DFT results

B2PAs (P3m1), -2.4% biaxial strain in the (0001) plane by PET-OMat-S (machine-learned potential) → atomic volume 12.3 Å3/atom
CTe2 (No. 64), at 0.5 gigapascals by rVV10 → atomic volume 31.5 Å3/atom
Al2CuIr2MnZr2 (No. 42), (100)-plane biaxial strain: +1.5% by DFT (PBEsol) → atomic volume 15.2 Å3/atom
CIn2Zr (No. 194) by DFT (PBEsol) → atomic volume 18.2 Å3/atom
CdMg2Te5Zn2 (No. 119) by r2SCAN meta-GGA → atomic volume 31.9 Å3/atom
AuPd4Y (No. 216) by PET-OMat-S (machine-learned potential) → atomic volume 17.7 Å3/atom
C14H10 (No. 4), at 1 gigapascals by rVV10 → atomic volume 8.9 Å3/atom [experimental value: C14H10 (P21) at ambient pressure: volume = 10.09 Å³/atom (diffraction)]
CrCu2K2Te4 (No. 12) by PET-OMat-S (machine-learned potential) → atomic volume 27.5 Å3/atom
TiNb3C2P2 (P3m1) by MACE-MPA-0 (machine-learned potential) → atomic volume 13.4 Å3/atom
Nb9Ir (C2/m) by PET-OMat-S (machine-learned potential) → atomic volume 17.8 Å3/atom
Al5Ga2Sb7 (No. 160), (0001)-plane biaxial strain: +2% by SevenNet-l3i5 (machine-learned potential) → atomic volume 30.9 Å3/atom
CoPdTi4 (No. 123) by DFT (PBEsol) → atomic volume 14.6 Å3/atom